At the PBEsol level, Cu3Ti-type Cu$_3$Sn shows a DOS within ~0.2 eV of E$_F$ of 0.265 states/eV per atom.
According to PBE, C1 Ca4 I2 Se1 in C2/m (remark: without LO-TO splitting) has an ω$_{max}$(Γ) of 418 cm^-1.
At the PBEsol level, Ba3ZrHf2O9 in P4/mmm (on the lattice of Ba3ZrTi2O9) shows a calculated direct gap E$_g$,dir of 3.533 eV.
At the PBE level, a freestanding sheet of ordered W$_{0.5}$Mo$_{0.5}$S$_2$ (+0.75% uniaxial strain along a shortest lattice vector) (remark: doubtful) shows a m$_h$* (harmonic average over directions) of 2.787 m₀.
According to PBEsol, TiVO4 in I-4m2 (-1.2% biaxial strain in the (110) plane) has a V/N of 10.8 Å3/atom.
At the SevenNet-0 (machine-learned potential) level, the strontium hafnium titanium oxide Sr$_2$HfTiO$_6$ in Amm2, No. 38 (-2% uniaxial strain along [010]) shows a V/N of 13.3 Å3/atom.
At the PBE level, Mo1 Na2 O6 Ti1 in P4/mmm shows a compression modulus of 169 GPa.
As measured, Sc2O3 (Ia-3) has a band gap of 6.0 eV (approximate). According to PBE, the scandium oxide Sc$_2$O$_3$ in R$\bar{3}$c, No. 167 has a calculated direct gap E$_g$,dir of 4.331 eV.
In the lab, unstrained CdS (phase not stated) shows a hole mass of 0.8 m_e (weighted average). According to GLLB-SC, CdS in P63mc (+1% biaxial strain in the (10-10) plane, other dimensions held) has a m$_h$* (harmonic average over directions) of 0.408 m₀.
In the lab, unstrained InS (Pnnm) shows a band gap of 1.9 eV (single crystal, 300 K, optical measurements). At the PBE+D3(BJ) level, the indium sulfide InS in R3m, No. 160 (on the lattice of InSe) shows a calculated band gap E$_g$ of 0.38 eV.
According to PBE, Li3Ag3Sn2 in Pmm2 (-4.5% biaxial strain in the (001) plane, other dimensions held) has a mean nearest-neighbor separation of 2.790 Å, a smallest first-neighbour distance of lithium of 2.768 Å and a distance from Li to its farthest first-shell neighbor of 2.992 Å.
At the r2SCAN+rVV10 level, TaNb$_7$C$_4$N$_4$ in C2, No. 5 (+1.6% biaxial strain in the (001) plane) shows a DOS within ~0.4 eV of E$_F$ of 0.530 states/eV per atom.
According to PET-OMat-S (machine-learned potential), Pt$_2$Ni$_2$SiGe$_3$ in Pm, No. 6 has a min. optical phonon freq. at Γ (imag. as negative) of 73.32 cm^-1.
When CrTe (P63/mmc) is measured, a = 3.98, c = 6.21 Å (NiAs type (B8)). According to r2SCAN, NiAs-type CrTe has a unit cell dimension a of 4.130 Å, a c-axis length of 6.439 Å, a theoretical density of 6.271 g/cc and a mean nearest-neighbor separation of 2.877 Å.
At the r2SCAN level, ordered PbS$_{0.2}$Se$_{0.8}$ in Immm, No. 71 (+3.6% uniaxial strain along [001]) shows a distance from S to its farthest first-shell neighbor of 3.065 Å and an average transverse strain of -1.102 %.
According to PBEsol, a freestanding sheet of titanium vanadium sulfide TiVS$_4$ has a mean nearest-neighbor separation of 2.356 Å, a thickness between the outermost atoms of 2.935 Å, a unit cell dimension a of 3.232 Å, a b of 5.602 Å and a mean Ti-site bond distance (CN = 6) of 2.389 Å.
At the PBEsol level, InGa$_3$Al$_2$P$_2$As$_4$ in P1, No. 1 (+2% uniaxial strain along [100], other dimensions held) shows a calculated direct gap E$_g$,dir of 0.846 eV.
According to rSCAN, ordered W$_{0.5}$Mo$_{0.5}$PAs in Cm ((100) biaxial strain, ε = +2%) has a calculated band gap E$_g$ of 0.00 eV.
According to mBJ, Hf$_2$ZrSiO$_8$ in Amm2, No. 38 (on the lattice of Hf2ZrTiO8) (remark: doubtful) has an effective mass of electrons of 1.88 m₀.
At the MACE-MPA-0 (machine-learned potential) level, ordered In$_{0.5}$Ga$_{0.5}$N in Cm, No. 8 shows a V/N of 13.8 Å3/atom.
According to PBE, ordered Sc$_{0.6}$Al$_{0.4}$N in I4/mmm, No. 139 has a V/N of 10.4 Å3/atom.
At the PBE level, the platinum nickel silicide PtNi$_7$Si$_8$ in Cm, No. 8 (+1.5% uniaxial strain along [010]) shows a DOS within ~0.4 eV of E$_F$ of 0.296 states/eV per atom and a uniaxial stress σ (positive in tension) of 1.607 GPa.
Measurements on Pt (Fm-3m) find a shear modulus of 61 GPa (polycrystal, 291 K, pure, cast), a Young's modulus of 170 GPa (polycrystal, wire), a C11 of 346.7 GPa (single crystal, 300 K), a C12 of 251 GPa (cubic, single crystal, 298 K) and a C44 of 76.5 GPa (fcc). At the PET-OMAD-S (machine-learned potential) level, face-centered cubic Pt shows a shear modulus (VRH average) of 39.35 GPa, a VRH Young's modulus of 112.5 GPa, a C11 of 296.7 GPa, a C12 of 247.0 GPa and a C44 of 53.58 GPa.
According to TPSS, the titanium molybdenum aluminum carbide Ti$_3$Mo$_3$Al$_2$C$_4$ in P3m1, No. 156 has a DOS within ~0.4 eV of E$_F$ of 0.487 states/eV per atom.
According to PBE, a freestanding sheet of Hf$_4$S$_3$Te$_3$Se$_2$ (-2% biaxial strain in its plane) (remark: doubtful) has a vacuum work function of 4.99 eV.
According to PBE, PbVCO in P3m1, No. 156 has a V/N of 16.5 Å3/atom.
According to HSE06@PBE, CuAu-ordered GaAlN2 in P-4m2 has a calculated band gap E$_g$ of 3.94 eV.
Experiment gives HfN (Fm-3m) a bulk modulus of 260 GPa. At the r2SCAN+SOC level, rock-salt HfN shows a compression modulus of 284 GPa.
According to PBE+D3(BJ), ordered Mg$_{0.5}$Zn$_{0.5}$O in R3m, No. 160 has a V/N of 12.2 Å3/atom.
At the LDA+U level, the cadmium tin molybdenum oxide CdSnMoO$_6$ in P312, No. 149 shows a V/N of 12.3 Å3/atom.
At the PET-MAD-S 1.6 (machine-learned potential) level, the tantalum tungsten vanadium carbide Ta$_2$W$_3$VC$_6$ in Cm, No. 8 (-3% biaxial strain in the (010) plane) shows an energy difference ΔE with respect to the unstrained lattice of 35.57 meV/atom and a mean in-plane stress (negative in compression) of -18.27 GPa.
According to PBEsol, ordered Hf$_{0.75}$Zr$_{0.25}$O$_2$ in Pmm2, No. 25 (-1.6% biaxial strain in the (100) plane) (remark: doubtful) has a m$_h$* (harmonic average over directions) of 1.462 m₀.